Calculated properties

ordered ZnS₀.₈Te₀.₂ (P3m1, trigonal), uniaxial strain ε = -1% along [1-100]; PBEsol; cell volume per atom: 20.7 Å³ per atom
ScIn₂AuO₆ (P-1, triclinic); LDA (remark: doubtful: it includes the strain energy of another functional's geometry); ΔH_mix relative to Sc₃AuO₆ (P-1) and In₃AuO₆ (P-1): 31.47 meV/atom
LiIBr₂ (R-3m, rhombohedral); TASK; calculated smallest valence-to-conduction band gap at the same k-point: 1.564 eV
4H-Cu (P63/mmc); MEAM (force field); cell volume per atom: 11.8 Å³ per atom; vs experiment: Cu (Fm-3m): volume 11.49 Å³/atom (180 K, diffraction)
NbZn₂Ga (P4/mmm, tetragonal); r²SCAN; N(E) within ~0.2 eV of EF: 0.200 states/eV per atom; avg. Fermi velocity vF: 7.811 10⁵ m/s; unscreened plasma energy averaged over polarisation directions: 5.011 eV; Drude ħω_p (ab-plane component): 5.069 eV; c-axis Drude plasma frequency: 4.893 eV; orientation-averaged ρλ product: 17.52 10⁻¹⁶ Ω m²
Cs₂PdH₄ (P4₂/mnm, tetragonal), uniaxial strain ε = +1.2% along [001]; r²SCAN; static dielectric constant κ: 5.8
CsNbO₃ (cesium niobate) (R3m, rhombohedral); MS-PBEl; calculated energy gap: 3.72 eV
Ta₁₀VCr (C2/m, monoclinic); vdW-DF3-opt1; N(E) within ~0.4 eV of EF: 1.291 states/eV per atom
GePb₃ (I-42d, tetragonal); LDA; lowest optical-branch frequency at the BZ center (negative for an imaginary mode): 18.76 cm⁻¹
GaAl₃N₃As (P3m1, trigonal), -2.4% (0001) biaxial strain, out-of-plane dimension fixed; PBEsol; N(E) within ~0.2 eV of EF: 0.219 states/eV per atom; mean in-plane stress σ∥ (positive = tensile): -7.331 GPa
SrTl2O2 (R-3m); OFR2; me*: 0.25 m0
K₂CdSnO₄ (I-4, tetragonal); GW (G0W0 from HSE06); calculated smallest valence-to-conduction band gap at the same k-point: 3.894 eV
NaGaSTe (P-3m1, trigonal); HISS+SOC; calculated energy gap: 0.00 eV
Zn5S2Se3 (Imm2), -2.4% uniaxial strain along [010]; PBEsol; static dielectric constant κ: 9.7
BeMg₃Te₄ (Cm, monoclinic), uniaxial strain ε = -1% along [010]; CAM-B3LYP; calculated energy gap: 5.92 eV
Y₆Pd₂Li₃Ag (I4mm, tetragonal); LDA (remark: doubtful: it includes the strain energy of another functional's geometry); ΔEf: -0.28 eV per atom